DFT results

As measured, YCu (Pm-3m) has a C44 of 31.9 GPa and a Poisson's ratio of 0.3 (from measured elastic constants). As measured, YCu (Pnma) has a Debye temperature of 260 K (calorimetric, calorimetry 2-80 K). PBEsol gives YCu (Pm-3m) a C44 of 39.88 GPa, a VRH Poisson's ratio of 0.286, a polycrystalline longitudinal elastic wave velocity vl of 4.523 km/s, a transverse elastic wave velocity in the polycrystal of 2.477 km/s and a θD^el of 302.1 K.
CHGNet 0.3.0 (machine-learned potential) predicts that Sr₃HfSn₂O₉ (#123) has a C44 of 59.41 GPa, a VRH Poisson's ratio of 0.301, a polycrystalline longitudinal elastic wave velocity vl of 6.254 km/s, a transverse elastic wave velocity in the polycrystal of 3.335 km/s and a θD^el of 459.8 K.
SevenNet-l3i5 (machine-learned potential) predicts that Fe₄Co₃ (#146) has a C44 of 60.23 GPa, a VRH Poisson's ratio of 0.384, a polycrystalline longitudinal elastic wave velocity vl of 6.503 km/s, a transverse elastic wave velocity in the polycrystal of 2.819 km/s and a θD^el of 418.9 K.
GFN1-xTB (tight binding) predicts that Ga₅AlP₅Sb (#156) has a C44 of 25.51 GPa.